First-principles data

- rhombohedral KSbTe2 (R3m, #160): PBE0 computed direct gap Eg,dir 2.378 eV
- Pb2TiO4 (I4/mmm), at 9 GPa: r2SCAN volume per atom 13.3 Å3/atom
- orthorhombic PdKCsSe2 (Imm2, #44): SCAN electron band mass 0.73 mₑ
- orthorhombic selenium (C222_1, #20): evGW0@r²SCAN computed direct gap Eg,dir 2.216 eV; vs experiment: Se (P3221): smallest direct gap = 1.95 eV (at an unstated temperature)